Calculated properties

NaFeI$_4$ (I$\bar{4}$) by r2SCAN meta-GGA → V/N 45.8 Å³ per atom
AgCuO2 (Pmmm) by HSE06 hybrid DFT → calculated energy band gap 0.00 eV
Ca$_3$HgF$_8$ (Pm$\bar{3}$m) by DFT (PBEsol) → bulk modulus B 91 GPa
Ga$_2$Al$_2$AsBi$_3$ (P3m1) by optPBE-vdW → formation energy from the elements -0.03 eV/atom
MgScPtCu (F$\bar{4}$3m) by PET-OMAD-S (machine-learned potential) → formation energy from the elements -0.67 eV/atom
Na$_2$MgI$_4$ (I4/mmm) by PET-MAD-S 1.6 (machine-learned potential) → wavenumber of the lowest-lying optical phonon at the Brillouin zone centre (negative if imaginary) -63.17 1/cm
HfPtSi (F$\bar{4}$3m), +2% uniaxial deformation along [001] by DFT-LDA → V/N 18.1 Å³ per atom [observed: unstrained HfPtSi (Pnma): volume 15.91 Å³/atom (diffraction)]
Y$_3$Zn$_2$CdIn$_6$ (C2/m) by r2SCAN meta-GGA → unit cell dimension a 11.05 Å, cell parameter along the b axis 6.392 Å, c 7.780 Å, crystallographic density D$_x$ 7.243 g/cc, mean NN distance 3.151 Å, lattice angle β of the conventional cell 90.00 degrees
Tl$_2$ICl (Amm2), -0.5% (001) biaxial strain by rVV10 → V/N 35.5 Å³ per atom
HgInAsSe (R3m) by HSE06 hybrid DFT → calculated energy band gap 0.19 eV
BAl$_2$P$_3$ (Immm) by DFT (PBEsol) (remark: doubtful: it relaxed to a cell whose proportions differ from the given one's by over 8%) → calculated energy band gap 0.00 eV
SrAg$_2$P$_2$ (I4/mmm), fixed SrPd$_2$P$_2$ cell by SOGGA → near-Fermi-level density of states (DOS, window half-width ≈ 0.2 eV) 0.293 states/eV per atom